Task: estimate the r²SCAN+rVV10 result for ScSb$_{3}$S$_{6}$ in P2$_{1}$/m, no. 11.
Answer: bandgap pressure coefficient α$_{P}$ -80.7 meV/GPa, calculated hydrostatic deformation potential of the gap (dE_g/dlnV) 2.58 eV, calculated derivative of the smallest direct gap with respect to ln V 2.58 eV and bulk modulus (K) 32.0 GPa

Q: What does r²SCAN+U give for MgTi$_{11}$O$_{20}$ in Pm, no. 6?
A: The bandgap pressure coefficient α$_{P}$ is -5.7 meV/GPa, the calculated hydrostatic deformation potential of the gap (dE_g/dlnV) is 1.00 eV, the relative change in magnetic moment per unit volumetric strain, (dM/M)/(dV/V) is 0.35 and the bulk modulus (K) is 177 GPa.

Q: What does r²SCAN+rVV10 give for C6H8BKN4 in Cmc21?
A: The bandgap pressure coefficient α$_{P}$ is -125 meV/GPa, the calculated hydrostatic deformation potential of the gap (dE_g/dlnV) is 1.46 eV, the calculated derivative of the smallest direct gap with respect to ln V is 1.44 eV and the bulk modulus (K) is 11.7 GPa.

Q: What does DFT-r2SCAN give for zinc-blende cadmium monoxide?
A: The bandgap pressure coefficient α$_{P}$ is -2.4 meV/GPa, the calculated hydrostatic deformation potential of the gap (dE_g/dlnV) is 0.26 eV, the calculated derivative of the smallest direct gap with respect to ln V is 0.26 eV and the bulk modulus (K) is 108 GPa.
In experiments on CdO (Fm-3m), the bulk modulus is 147 GPa (powder, high-pressure X-ray diffraction).

Task: estimate the DFT-r2SCAN result for SrMg2Al2N4 in Cm.
Answer: bandgap pressure coefficient α$_{P}$ 45.6 meV/GPa, calculated hydrostatic deformation potential of the gap (dE_g/dlnV) -6.30 eV, calculated derivative of the smallest direct gap with respect to ln V -6.42 eV and bulk modulus (K) 138 GPa

Task: estimate the r²SCAN+rVV10 result for Ca3Sb2Te2S4 in R-3m.
Answer: bandgap pressure coefficient α$_{P}$ -68.7 meV/GPa, calculated hydrostatic deformation potential of the gap (dE_g/dlnV) 2.69 eV, calculated derivative of the smallest direct gap with respect to ln V 2.69 eV and bulk modulus (K) 39.1 GPa

Q: What does r²SCAN+U give for Fe$_{6}$OF$_{11}$ in Cm, no. 8?
A: The bandgap pressure coefficient α$_{P}$ is -11.5 meV/GPa, the calculated hydrostatic deformation potential of the gap (dE_g/dlnV) is 1.30 eV, the relative change in magnetic moment per unit volumetric strain, (dM/M)/(dV/V) is 0.08 and the bulk modulus (K) is 113 GPa.

Q: What does r²SCAN+rVV10 give for BaErAgSe3 in Cmcm (remark: 4f levels left out)?
A: The bandgap pressure coefficient α$_{P}$ is -31.6 meV/GPa, the calculated hydrostatic deformation potential of the gap (dE_g/dlnV) is 1.64 eV, the calculated derivative of the smallest direct gap with respect to ln V is 0.60 eV and the bulk modulus (K) is 52.0 GPa.

Q: What does r²SCAN+U give for BaCaCoO4 in P21/m?
A: The bandgap pressure coefficient α$_{P}$ is -14.9 meV/GPa, the calculated hydrostatic deformation potential of the gap (dE_g/dlnV) is 0.83 eV, the calculated derivative of the smallest direct gap with respect to ln V is 0.72 eV, the relative change in magnetic moment per unit volumetric strain, (dM/M)/(dV/V) is 0.05 and the bulk modulus (K) is 55.5 GPa.

Q: What does DFT-r2SCAN give for defect chalcopyrite HgAl2Se4 in I-4?
A: The bandgap pressure coefficient α$_{P}$ is 63.2 meV/GPa, the calculated hydrostatic deformation potential of the gap (dE_g/dlnV) is -2.41 eV, the calculated derivative of the smallest direct gap with respect to ln V is -2.41 eV and the bulk modulus (K) is 38.2 GPa.
In the lab, it shows a bulk modulus of 66 GPa (defect chalcopyrite, second-order Birch-Murnaghan fit, high-pressure X-ray diffraction).

Q: What does DFT-r2SCAN give for CuBS$_{2}$ in I$\bar{4}$2d, no. 122?
A: The bandgap pressure coefficient α$_{P}$ is -13.1 meV/GPa, the calculated hydrostatic deformation potential of the gap (dE_g/dlnV) is 1.62 eV, the calculated derivative of the smallest direct gap with respect to ln V is 1.62 eV and the bulk modulus (K) is 123 GPa.

Q: What does DFT-r2SCAN give for RuP$_{3}$ in P$\bar{1}$, no. 2?
A: The bandgap pressure coefficient α$_{P}$ is 8.5 meV/GPa, the calculated hydrostatic deformation potential of the gap (dE_g/dlnV) is -1.44 eV, the calculated derivative of the smallest direct gap with respect to ln V is -1.92 eV and the bulk modulus (K) is 169 GPa.

Q: What does DFT-r2SCAN give for K5Nb(CN)8 in I-4?
A: The bandgap pressure coefficient α$_{P}$ is -13.8 meV/GPa, the calculated hydrostatic deformation potential of the gap (dE_g/dlnV) is 0.36 eV, the calculated derivative of the smallest direct gap with respect to ln V is 0.14 eV and the bulk modulus (K) is 25.8 GPa.

Q: What does r²SCAN+rVV10 give for C2H4Ba2F2O6S2 in P21/c?
A: The bandgap pressure coefficient α$_{P}$ is 105 meV/GPa, the calculated hydrostatic deformation potential of the gap (dE_g/dlnV) is -4.51 eV, the calculated derivative of the smallest direct gap with respect to ln V is -4.36 eV and the bulk modulus (K) is 43.0 GPa.

Q: What does DFT-r2SCAN give for SrCuN in Pnma, no. 62?
A: The bandgap pressure coefficient α$_{P}$ is -15.1 meV/GPa, the calculated hydrostatic deformation potential of the gap (dE_g/dlnV) is 1.12 eV, the calculated derivative of the smallest direct gap with respect to ln V is 1.12 eV and the bulk modulus (K) is 73.8 GPa.

Q: What does r²SCAN+U give for SrNiP$_{2}$O$_{7}$ in P2$_{1}$/c, no. 14?
A: The bandgap pressure coefficient α$_{P}$ is -21.5 meV/GPa, the calculated hydrostatic deformation potential of the gap (dE_g/dlnV) is 1.52 eV, the calculated derivative of the smallest direct gap with respect to ln V is 1.50 eV, the relative change in magnetic moment per unit volumetric strain, (dM/M)/(dV/V) is -0.01 and the bulk modulus (K) is 70.9 GPa.

Task: estimate the DFT-r2SCAN result for Y$_{8}$CoAl$_{3}$ in P6$_{3}$mc, no. 186.
Answer: bandgap pressure coefficient α$_{P}$ -17.3 meV/GPa, calculated hydrostatic deformation potential of the gap (dE_g/dlnV) 0.93 eV, calculated derivative of the smallest direct gap with respect to ln V 0.93 eV, relative change in magnetic moment per unit volumetric strain, (dM/M)/(dV/V) 2.75 and bulk modulus (K) 53.7 GPa

Q: What does r²SCAN+rVV10 give for ScPSe$_{2}$S$_{2}$ in P$\bar{1}$, no. 2?
A: The bandgap pressure coefficient α$_{P}$ is -40.9 meV/GPa, the calculated hydrostatic deformation potential of the gap (dE_g/dlnV) is 0.93 eV, the calculated derivative of the smallest direct gap with respect to ln V is 0.89 eV and the bulk modulus (K) is 22.8 GPa.

Q: What does DFT-r2SCAN give for SrIn$_{2}$N$_{2}$ in P6$_{3}$/mmc, no. 194?
A: The bandgap pressure coefficient α$_{P}$ is 59.8 meV/GPa, the calculated hydrostatic deformation potential of the gap (dE_g/dlnV) is -5.89 eV, the calculated derivative of the smallest direct gap with respect to ln V is -5.89 eV and the bulk modulus (K) is 98.5 GPa.

Q: What does DFT-r2SCAN give for HgSO4 in Pmn21?
A: The bandgap pressure coefficient α$_{P}$ is 41.1 meV/GPa, the calculated hydrostatic deformation potential of the gap (dE_g/dlnV) is -2.70 eV, the calculated derivative of the smallest direct gap with respect to ln V is -4.65 eV and the bulk modulus (K) is 65.8 GPa.

Task: estimate the r²SCAN+rVV10 result for CrPSe$_{4}$ in P$\bar{1}$, no. 2.
Answer: bandgap pressure coefficient α$_{P}$ -93.1 meV/GPa, calculated hydrostatic deformation potential of the gap (dE_g/dlnV) 1.38 eV, calculated derivative of the smallest direct gap with respect to ln V 3.02 eV, relative change in magnetic moment per unit volumetric strain, (dM/M)/(dV/V) 0.07 and bulk modulus (K) 14.9 GPa

Task: estimate the DFT-r2SCAN result for Na$_{2}$GeTeO$_{6}$ in P$\bar{3}$1c, no. 163.
Answer: bandgap pressure coefficient α$_{P}$ 61.7 meV/GPa, calculated hydrostatic deformation potential of the gap (dE_g/dlnV) -5.22 eV, calculated derivative of the smallest direct gap with respect to ln V -5.37 eV and bulk modulus (K) 84.6 GPa

Task: estimate the r²SCAN+rVV10 result for AgCd$_{2}$AlSe$_{4}$ in I$\bar{4}$2m, no. 121.
Answer: bandgap pressure coefficient α$_{P}$ 45.6 meV/GPa, calculated hydrostatic deformation potential of the gap (dE_g/dlnV) -2.62 eV, calculated derivative of the smallest direct gap with respect to ln V -2.62 eV and bulk modulus (K) 57.4 GPa

Task: estimate the DFT-r2SCAN result for cubic K$_{2}$LiAlF$_{6}$.
Answer: bandgap pressure coefficient α$_{P}$ 135 meV/GPa, calculated hydrostatic deformation potential of the gap (dE_g/dlnV) -7.77 eV, calculated derivative of the smallest direct gap with respect to ln V -7.77 eV and bulk modulus (K) 57.7 GPa